DFT results

At the DFT-PBEsol level, Sr4Sb2O (I4mm) (on the lattice of Sr4Bi2O) shows a lowest optical phonon frequency at Γ (imaginary shown as negative) of 65.16 cm⁻¹.
According to SevenNet-l3i5 (machine-learned potential), Zr2CAs (P63/mmc) (remark: without LO-TO splitting) has a highest-frequency Γ mode without LO–TO splitting of 549 cm⁻¹.
According to DFT-r2SCAN, CuPN2 (I-42d) (remark: without LO-TO splitting) has a highest-frequency Γ mode without LO–TO splitting of 1027 cm⁻¹.
At the DFT (LDA) level, Cu3Au-type VIr3 shows a density of states within about 0.4 eV of the Fermi energy of 0.658 states/eV per atom.
At the DFT-r2SCAN level, KLuS2 (P-3m1) shows a cell volume per atom of 25.0 Å³ per atom. Measurements on KLuS2 (R-3m) find a volume of 24.61 Å³/atom (301 K, diffraction).
According to DFT-PBEsol, ZnTlAlS3Te (P1) (remark: doubtful) has an εs of 15.2.
At the DFT-r2SCAN level, NbNiSn (P63/mmc) shows a ΔHf of -0.17 eV atom⁻¹.
According to MACE-MPA-0 (machine-learned potential), Ag2GaAlSe4 (I-42m) has a lowest optical phonon frequency at Γ (imaginary shown as negative) of 43.23 cm⁻¹.